Calculated properties

When monoclinic tantalum chromium tungsten nitride (Ta₂CrWN₄) (#6) is calculated with GGA-PBEsol, the volume is 10.0 Å³ per atom. We ran PBE+D3(BJ) on CsRbO2 (Imm2) and found that its volume is 24.4 Å³ per atom. We ran GGA-PBE on orthorhombic lanthanum orthotantalate and found that its volume is 14.0 Å³ per atom. When it is measured, the volume is 13.61 Å³/atom (diffraction). When tetragonal P1 Pb1 S1 Y1 (#123) is calculated with GGA-PBE, the volume is 24.6 Å³ per atom. We ran PET-OMat-S (machine-learned potential) on tetragonal lanthanum gallium arsenide (La₆GaAs) (#123) and found that its volume is 29.3 Å³ per atom. When orthorhombic ordered In₀.₈Al₀.₂P₀.₂As₀.₈ (#44) is calculated with r2SCAN meta-GGA, the volume is 26.7 Å³ per atom. We ran r2SCAN meta-GGA on chalcopyrite cadmium germanium diarsenide and found that its volume is 25.3 Å³ per atom. When hexagonal magnesium manganese aluminum arsenide (MgMn₆Al₃As₃) (#187) is calculated with PET-OMat-S (machine-learned potential), the volume is 14.4 Å³ per atom. When rhombohedral ordered Na₀.₅Li₀.₅BiO₃ (#155) is calculated with AM05, the volume is 13.4 Å³ per atom. We ran MACE-MPA-0 (machine-learned potential) on monoclinic ordered Ba₀.₅Ca₀.₅Al₃.₅Ga₀.₅ (#3) and found that its volume is 22.4 Å³ per atom. We ran DFT-LDA on orthorhombic lutetium nickel borocarbide (#69) and found that its volume is 10.0 Å³ per atom. When zinc-blende Si₀.₅Ge₀.₅ is calculated with GGA-PBEsol, the volume is 21.2 Å³ per atom. When orthorhombic ordered Hf₀.₅Zr₀.₅Si₂ (#51) is calculated with GGA-PBE, the volume is 16.6 Å³ per atom. When rhombohedral Al4 As2 Bi1 Sb1 (#160) is calculated with MACE-MPA-0 (machine-learned potential), the volume is 27.0 Å³ per atom. When BaHfS3 (Pnma) is calculated with PET-OMAD-S (machine-learned potential), the volume is 23.9 Å³ per atom. We ran r2SCAN meta-GGA on hexagonal disilver carbonate (#194) and found that its volume is 13.5 Å³ per atom. Experiment gives Ag2CO3 (P21/m) a volume of 12.57 Å³/atom (diffraction).